{"formula": "Li2HfV6N9", "sg": "P6322, no. 182", "xc": "r²SCAN", "bulk modulus B [GPa]": 259}
{"formula": "K2MoO2F4", "sg": "Cm, no. 8", "xc": "HSE", "computed minimum vertical gap between the valence and conduction bands [eV]": 5.17}
{"formula": "LiCrSb4O8", "sg": "P-4b2, no. 117", "xc": "r²SCAN", "mean atomic volume [Å3/atom]": 15}
{"formula": "VO", "sg": "Pmmn, no. 59", "xc": "Boltzmann equation in r2SCAN+U", "remark": "without scattering by spins", "ratio of maximum to minimum directional lattice thermal conductivity at room temperature from the Boltzmann transport equation with r2SCAN+U": 1.32, "smallest principal value of the lattice thermal conductivity tensor at room temperature from the Boltzmann transport equation with r²SCAN+U [W/m-K]": 55.59, "orientation-averaged phonon thermal conductivity at room temperature from r²SCAN+U Boltzmann transport calculations [W/m-K]": 63.84}
{"formula": "GaAl4As5", "sg": "R3m", "xc": "TASK", "computed Eg,dir^TASK − Eg,fund^TASK [eV]": 0.19}
{"formula": "LiGa6Si", "sg": "Cmce, no. 64", "xc": "HSE", "computed minimum vertical gap between the valence and conduction bands [eV]": 1.29}
{"formula": "Na4MgFe3(PO4)4", "sg": "P-1, no. 2", "xc": "r2SCAN+U", "remark": "the magnetic order is undecided", "highest magnetic moment on any atom [μB]": 3.45, "μ0M [T]": 0.15, "FM stabilisation energy against the most favourable competing order [meV per magnetic atom]": -2}
{"formula": "GaSbTe", "sg": "Pnma, no. 62", "case": "temperature: 600, bands: hse06, carriers: electrons, doping: 19", "xc": "AMSET without the carriers' screening of phonons (r2SCAN's bands fitted to HSE06's, with spin-orbit coupling)", "Fröhlich scattering fraction for electrons in the impurity-free crystal at 600 K [%]": 89, "Fröhlich scattering rate for electrons in the pristine material at 600 K [per ps]": 27.1, "AMSET n-type conductivity at 600 K for n = 10¹⁹ cm⁻³ [S/cm]": 261, "Seebeck coefficient calculated with AMSET at 600 K and an electron concentration of 10¹⁹ cm⁻³ [μV/K]": -202}
{"formula": "Ba2H3I", "sg": "P-3m1", "xc": "r²SCAN", "shear modulus G [GPa]": 17, "modulus of elasticity in tension [GPa]": 42}
{"formula": "NiNb2O6", "sg": "P42/mnm, no. 136", "xc": "HSE06, on the structure from r2SCAN+U", "optical dielectric constant": 5.48}
{"formula": "Sc3Ti4Ge2N10", "sg": "R-3m, no. 166", "xc": "phonons alone in r2SCAN, at 300 K", "conduction-electron mean free path at room temperature calculated with r2SCAN plus any correction for spin-orbit interaction [nm]": 4.6, "resistivity due to electron-phonon scattering at room temperature [μΩ·cm]": 41.05}
{"formula": "BiThNSe2", "sg": "P4/nmm, no. 129", "case": "temperature: 600, bands: hse06, carriers: electrons, doping: 19", "xc": "AMSET without the carriers' screening of phonons (r2SCAN's bands fitted to HSE06's, with spin-orbit coupling)", "Seebeck coefficient calculated with AMSET at 600 K and an electron concentration of 10¹⁹ cm⁻³ [μV/K]": -281, "(S²σ)_max (n-type, T = 600 K, AMSET) [μW/(cm K²)]": 19.1, "peak n-type thermoelectric power factor S²σ at 600 K along the most favorable axis, from AMSET [μW/(cm K²)]": 28.7, "thermoelectric power factor (PF) anisotropy ratio, best/worst axis, with electron doping optimised for the best axis (AMSET, T = 600 K)": 1000, "peak n-type ZT at 600 K with an assumed lattice thermal conductivity": 0.77}
{"formula": "MoAs2Te2", "sg": "P63/mmc, no. 194", "xc": "HSE", "computed band gap Eg [eV]": 1.1}
{"formula": "CrRu", "sg": "Pmma, no. 51", "xc": "r2SCAN, from the Fermi surface", "mean plasma frequency [eV]": 3.92}
{"formula": "SrMg2N2", "sg": "P-3m1", "case": "gap: HSE06, wavelength: 197, period: 100, width: 30, height: 150", "xc": "r2SCAN with the gap of HSE06, with independent particles", "thin-film refractive index (n) at λ = 197 nm": 2.33, "imaginary part of the film's refractive index at 197 nm": 1.18}
{"formula": "GdYH2O2", "sg": "Pmc21, no. 26", "case": "(0 1 2) face", "xc": "r²SCAN", "E_surf [J/m2]": 0.8}
{"formula": "CHOF3", "sg": "Cmc21", "xc": "HSE", "computed band gap Eg [eV]": 10.1}
{"formula": "Fr4Pd", "sg": "Cmcm, no. 63", "xc": "r2SCAN+rVV10", "volumetric mass density [g/cm³]": 4.31, "decomposition energy (negative if stable) [meV atom⁻¹]": 61, "total density of states (TDOS) at EF [per eV per atom]": 0.74}
{"formula": "Y2Co2Al", "sg": "Immm, no. 71", "xc": "r²SCAN", "volumetric mass density [g/cm³]": 5.60, "decomposition energy (negative if stable) [meV atom⁻¹]": 7, "atomisation energy per atom [eV atom⁻¹]": 4.53, "total density of states (TDOS) at EF [per eV per atom]": 0.40}
{"formula": "KCuCdTe2", "sg": "Pnma, no. 62", "xc": "HSE", "computed minimum vertical gap between the valence and conduction bands [eV]": 1.23}
{"formula": "Ca2AsS", "sg": "R-3m, no. 166", "case": "start: PBEsol", "xc": "G0W0 from PBEsol", "inelastic lifetime τ of 2 eV electrons from PBEsol-based G0W0 [fs]": 13.2, "inelastic mean free path λ for electrons at 2 eV from one-shot GW with a PBEsol starting point [nm]": 7.8, "G0W0/PBEsol hot-hole lifetime at 2 eV [fs]": 2.6, "hole IMFP at 2 eV from PBEsol-based G0W0 [nm]": 0.6, "inelastic mean free path λ for electrons at 5 eV from one-shot GW with a PBEsol starting point [nm]": 1.2}
{"formula": "Mg4Ga2SiB2", "sg": "P-6m2, no. 187", "xc": "r²SCAN", "total magnetic moment per atom [μB per atom]": 0.0}
{"formula": "Si19C4", "sg": "P-43n, no. 218", "case": "temperature: 300", "xc": "r²SCAN", "lattice thermal conductivity along [001] at room temperature obtained by solving the BTE with r2SCAN force constants [W/m-K]": 53.42}
{"formula": "Ba4AgHgSnSb", "sg": "R3m, no. 160", "xc": "r²SCAN", "electronic contribution to the dielectric constant from r2SCAN": 32.66}
{"formula": "SnSb2Te4", "sg": "R3m, no. 160", "case": "(10-17) face", "xc": "r2SCAN+rVV10", "E_surf [J/m2]": 0.4}
{"formula": "Na2(N3)Cl", "sg": "R-3m, no. 166", "xc": "r2SCAN+rVV10", "total magnetic moment per atom [μB per atom]": 0.0}
{"formula": "stannite Cu2ZnGeS4", "xc": "derived from AMSET without the carriers' screening of phonons (r2SCAN's bands fitted to HSE06's, with spin-orbit coupling), and from the phonons' Boltzmann equation (r2SCAN)", "p-type zT_max at 900 K with κ_lat extrapolated from 300 K": 0.62}
{"formula": "Hg2TlBi2", "sg": "I4/mmm, no. 139", "case": "(1 0 5) face", "xc": "r2SCAN+rVV10", "E_surf [J/m2]": 0.4}
{"formula": "Hf3TiO2N4", "sg": "Ibca, no. 73", "case": "(1 1 1) face", "xc": "r²SCAN", "IP [eV]": 5.5}
{"formula": "NaBaTa2O5N", "sg": "P4mm, no. 99", "xc": "r²SCAN", "E_f [eV atom⁻¹]": -2.7}
{"formula": "NiV2O6", "sg": "C2/m, no. 12", "xc": "r2SCAN+U", "mean atomic volume [Å3/atom]": 11, "observed": "NiV2O6 (P-1): volume 10.88 Å³/atom (diffraction)"}
{"formula": "Tb3Al", "sg": "P63/mmc, no. 194", "xc": "r²SCAN", "volumetric mass density [g/cm³]": 7.82, "total density of states (TDOS) at EF [per eV per atom]": 0.93}